Computed values

Task: estimate the HSE result for Mg₃CuO₄ (space group P2/m).
Answer: largest local magnetic moment (spin contribution) 0.785 μB

Q: What does GGA-PBEsol give for ordered Ba₀.₂₅Sr₀.₇₅SiN₂ (space group Cm) (under biaxial strain of +1.5% in the (001) plane)?
A: The electron band mass is 0.40 m_0.

Q: What does HSE06@PBE give for Rb₂AgSb (space group Cmcm) (under biaxial strain of +1.6% in the (100) plane)?
A: The calculated electronic band gap is 1.75 eV.

Task: estimate the GGA-PBE result for Ca4Bi2O (space group I4/mmm).
Answer: cell volume per atom 27.0 A^3/atom

Measurements on SiC (F-43m) find a band gap of 2.39 eV (3C).
Task: estimate the PBE0@PBE result for 3C-SiC.
Answer: calculated electronic band gap 2.87 eV

Measurements on KBi2 (Fd-3m) find a = 9.501 Å (synchrotron powder XRD).
Q: What does GGA-PBEsol give for C15 KBi₂?
A: The mass per unit volume is 7.194 g/cm3, the average nearest-neighbor distance is 3.533 Å, the unit-cell edge length a is 9.450 Å and the mean distance between the potassium site and the 16 closest atoms is 3.961 Å.

Task: estimate the rSCAN result for Al2O2Se (space group I4/mmm).
Answer: density of states N(E) averaged over approximately EF ± 0.2 eV 0.127 states/eV per atom

Task: estimate the EAM (force field) result for NiAgCu₂ (space group P4mm).
Answer: cell volume per atom 13.3 A^3/atom

Task: estimate the GGA-PBE result for ordered Hf₀.₅Zr₀.₅O₂ (space group P4̄m2).
Answer: ΔHf -3.47 eV atom⁻¹

Q: What does revPBE give for Cr2O3 (space group R-3c)?
A: The magnetic moment is 0.00 Bohr magnetons per atom.

Task: estimate the DFT-LDA result for MnFeNi₆ (space group P4/mmm) (under biaxial strain of +1.5% in the (001) plane).
Answer: density of states N(E) averaged over approximately EF ± 0.2 eV 0.870 states/eV per atom, spin polarization around the Fermi energy -27.68 % and largest local magnetic moment (spin contribution) 3.136 μB

Task: estimate the DFT-LDA result for a two-dimensional (2D) nanosheet of CuS.
Answer: calculated electronic band gap 0.00 eV